Simulation summary

When NiAs (P63/mmc) at ambient pressure is measured, the volume is 14.07 Å³/atom (diffraction). When niccolite (NiAs) (at 10 GPa) is calculated with PET-OMat-S (machine-learned potential), the volume is 13.5 Å³/atom.
We ran PET-OMat-S (machine-learned potential) on MnFe2Co intermetallic [#65] (+3% biaxial strain in the (100) plane) and found that its volume is 11.6 Å³/atom.
When ordered Ga0.5Al0.5Sb [#156] is calculated with LDA, the volume is 28.1 Å³/atom.
As measured, unstrained LaHg2 (P6/mmm) has a volume of 25.83 Å³/atom (diffraction). We ran PBE on LaHg2 intermetallic [#191] (-1% biaxial strain in the (0001) plane) and found that its volume is 26.8 Å³/atom.
When ordered Sn0.5Si0.5O2 [#5] (+1.5% biaxial strain in the (100) plane) is calculated with PBE, the volume is 19.3 Å³/atom.
When Co3PdGeSi3 [Pm] is calculated with PET-OMat-S (machine-learned potential), the volume is 13.0 Å³/atom.
When LaNiGa2 intermetallic [#65] (at 3 GPa) is calculated with r2SCAN, the volume is 19.1 Å³/atom.
Measurements on unstrained Ir2ZnB2 (I4/mmm) find a volume of 11.08 Å³/atom (diffraction). We ran WC on Ir2ZnB2 (iridium zinc boride) [#139] (-1.2% biaxial strain in the (001) plane) and found that its volume is 10.9 Å³/atom.
In the lab, InN (P63mc) shows a volume of 15.39 Å³/atom (diffraction). We ran PBE on rock-salt InN [Fm-3m] and found that its volume is 13.0 Å³/atom.
When ordered Ge0.25Si0.75 [#44] is calculated with PET-OMat-S (machine-learned potential), the volume is 21.1 Å³/atom.
We ran rev-vdW-DF2 on WTiSe2Te2 [P-6m2] and found that its volume is 23.6 Å³/atom.
We ran BLYP on BiAs (bismuth arsenide) [#160] (remark: doubtful: it relaxed to a cell whose proportions differ from the given one's by over 8%) and found that its volume is 34.0 Å³/atom.